Within HSEsol, a sheet of GeBi2Te4 (+2% biaxial strain in its plane) (remark: doubtful) is found to have a conduction band minimum below the vacuum level of 5.2 eV.

Pb$_3$CGe$_2$ (I$\bar{4}$m2) was studied in PET-OMAD-S (machine-learned potential), where its E$_f$ equals 0.8 eV atom⁻¹.

Sr$_2$TiSnO$_6$ (P4/mmm) was studied in mBJ, where its theoretical E$_g$^dir equals 3.393 eV.

Within rev-vdW-DF2, W4S3Te5 (Pm) (+2% uniaxial strain along [010], other dimensions held) is found to have a D(E) averaged from about 0.4 eV below to about 0.4 eV above E$_F$ of 0.282 states/eV per atom, an elastic strain energy of 4.353 meV/atom and a uniaxial normal stress (compression negative) of 2.845 GPa.

SiTiN$_2$ (R$\bar{3}$m) was studied in SevenNet-l3i5 (machine-learned potential), where its volume equals 8 Å³ per atom.

Within HSE06, trigonal Te (P3121) (+3.6% biaxial strain in the (0001) plane) (remark: doubtful: the step to a band edge, which was taken from another method's bands, may not hold here) is found to have a theoretical energy gap of 0.5 eV. Measurements on unstrained Te (P3121) find a band gap of 0.33 eV (298 K).

Within SevenNet-l3i5 (machine-learned potential), TiMo$_3$ (Cmmm) is found to have an E$_f$ of -0.1 eV atom⁻¹.

Within PBE, Pb$_3$HfTi$_2$O$_9$ (P4/mmm) is found to have a volume of 13 Å³ per atom.

Within PBE, Zr$_3$TiO$_8$ (I$\bar{4}$2m) ((001) in-plane biaxial strain of -1.5%) is found to have an out-of-plane strain normal to (001) of 1.021 %.

Within PBE, a sheet of BiSb3S6 (+0.5% uniaxial strain in its plane, at right angles to a shortest lattice vector) (remark: doubtful) is found to have a VBM depth below vacuum of 5.4 eV.

CuGeO2 (P4/nmm) was studied in rev-vdW-DF2, where its E$_f$ equals -0.9 eV atom⁻¹.

Cr$_2$AlGaO$_6$ (R3) was studied in PBEsol (remark: not the ground state), where its volumetric mass density equals 5.250 g/cc, its average nearest-neighbor distance ⟨d$_{NN}$⟩ equals 1.911 Å, its unit-cell parameter a equals 4.941 Å, its c-axis lattice parameter equals 13.31 Å and its mean Cr-site bond distance (CN = 6) equals 1.983 Å.

YScAlN$_3$ (P3m1) was studied in r2SCAN, where its unit-cell parameter a equals 3.194 Å, its c-axis lattice parameter equals 7.759 Å, its volumetric mass density equals 4.915 g/cc and its average nearest-neighbor distance ⟨d$_{NN}$⟩ equals 2.221 Å.

Within PBEsol, rock-salt NaBr (Fm$\bar{3}$m) (1.5 GPa) is found to have a volume of 24 Å³ per atom. In experiments on NaBr (Fm-3m) at ambient pressure, the volume is 26.65 Å³/atom (305 K, diffraction).

A15 Cr$_3$Pt (Pm$\bar{3}$n) (starting from the Pm-3n structure) was studied in r2SCAN, where its volume equals 12 Å³ per atom. In the lab, it shows a volume of 13.03 Å³/atom (diffraction).

Within MACE-MPA-0 (machine-learned potential), LuTiTeO$_6$ (P312) is found to have a Voigt–Reuss–Hill shear modulus of 64.72 GPa, a Young's modulus (Voigt–Reuss–Hill average) of 169.6 GPa, an elastic stiffness c11 of 250.4 GPa, an elastic stiffness c12 of 119.7 GPa, an elastic stiffness c13 of 113.6 GPa and an elastic stiffness c33 of 172.1 GPa.